formula & space group & system & functional & remark & result & experimental value \\
\hline
SiO2: α-quartz with 1 C and 2 H added, in charge state +2, structure ea270c & - & - & r2SCAN meta-GGA & - & energy relative to the starting structure -0.30 eV & - \\
trigonal NiAgSb₂ & P3̄m1, trigonal & - & r2SCAN meta-GGA & - & formation energy from the elements -0.10 eV per atom & - \\
cubic Ca₃PBr₃ & Pm3̄m, cubic & ion: Ca, by: vacancy, directions: 3 & r2SCAN (on a learned potential's structures, which DFT didn't relax again where its forces were small, with any size correction from that potential's own relaxations) & - & 3D Ca vacancy migration barrier 1.12 eV & - \\
NaCuSe & P63/mmc & - & r2SCAN meta-GGA & - & computed band gap 0.47 eV & - \\
CuAlO₂ doped to 10^20.7 cm⁻³ with magnesium, grown at 1100 °C in 10^−0.5 bar of hydrogen with anion and copper shares of 0.6 and 1 respectively, and subsequently annealed at 550 °C & - & - & VASP (PBEsol) & hydrogen from H2 or its compound with the anion, whichever gives it the lower chemical potential & log10 of the compensating charge concentration in cm⁻³ 15.47; supersaturation in energy terms -0.804 eV & - \\
RhO2 & P42/mnm & - & r2SCAN meta-GGA & - & formation energy from the elements -0.96 eV per atom & formation enthalpy -244.9 kJ/mol (powder, 298.15 K, solid-state EMF cell) \\
⅓ Cl + ⅓ F + ⅓ H on diamond (111) at +1.5% strain & - & - & GGA-PBEsol & - & surface grafting energy 0.826 eV per site & - \\
rhombohedral LaAgO₂ & R3̄m, rhombohedral & - & r2SCAN meta-GGA & - & mean atomic volume 19.4 Å³ per atom & - \\